MS2 run on Ir2 Mo1 Rh1 in P3m1 (remark: doubtful: it includes the strain energy of another functional's geometry) finished: E_f = -0.09 eV/atom
HSE06 hybrid DFT run on SZO in R3m finished: theoretical band gap Eg = 4.97 eV
DFT (PBE) run on Cl1 Cs1 F1 Rb1 in P4mm (remark: doubtful) finished: harmonic average of the effective mass of holes over crystal directions = 4.411 m0
DFT (PBE) run on ruthenium monosilicide in Fm3̄m (remark: doubtful) finished: electronic density of states near the Fermi level (within about 0.2 eV) = 0.283 states/eV per atom
DFT (PBEsol) run on Nb1 O5 Ta1 in P2₁/m, shear strain of +3.38% between the [100] and [010] directions finished: average distance from each atom to its closest neighbor = 1.887 Å, shortest Ta–neighbor distance in the first coordination shell = 1.874 Å, longest Ta bond length in the first coordination shell = 2.193 Å
DFT (PBE) run on cadmium telluride finished: Hill shear modulus = 13.81 GPa, polycrystalline Young's modulus (Hill) = 36.73 GPa, elastic tensor component C11 = 47.14 GPa, elastic tensor component C12 = 30.24 GPa, elastic tensor component C44 = 19.21 GPa [lab value: shear modulus 14.2 GPa, Young's modulus 35.9 GPa (ceramic, 298 K, hot pressed), C11 53.51 GPa (zincblende, 298 K), C12 36.5 GPa (single crystal, 293 K, ultrasonic), C44 20.44 GPa (single crystal, 293 K, ultrasonic)]
LDA (VWN) run on Ag1 Na1 Te1 in Pnma, under an applied pressure of 8 GPa finished: theoretical band gap Eg = 0.48 eV
DFT (PBE) run on ordered AlP₀.₄As₀.₄Sb₀.₂ in R3m finished: theoretical band gap Eg = 0.37 eV
DFT (PBEsol) run on A15 Nb₃Au finished: electronic density of states near the Fermi level (within about 0.2 eV) = 1.385 states/eV per atom
optB88-vdW run on Bi2Pd in I4/mmm, -3.6% uniaxial strain along [110], other dimensions held finished: theoretical band gap Eg = 0.00 eV [lab value: unstrained Bi2Pd (I4/mmm): band gap 0 eV (a metal, no gap)]
optB88-vdW run on RuIn3 in P42/mnm, +3.6% biaxial strain in the (001) plane (remark: doubtful: the gap is so narrow that the bands may be crossed or inverted) finished: theoretical min. direct gap = 0.553 eV
HSEsol run on Al6 As5 Sb1 in Cm finished: theoretical min. direct gap = 1.766 eV